hybrid DFT (HSE06) predicts that the (001) facet of monoclinic wolframite-type CuWO4 (10.0-Å-thick slab) (remark: not the ground state) has a maximum local spin moment of 0.771 μB. DFT (r2SCAN) predicts that monoclinic CoGeO3 (remark: doubtful: the cell isn't fully relaxed) has a maximum local spin moment of 2.654 μB. As measured, CoGeO3 (C2/c) has an ordered moment of 4.39 μB (single crystal, for Co, 3 K, single-crystal neutron diffraction).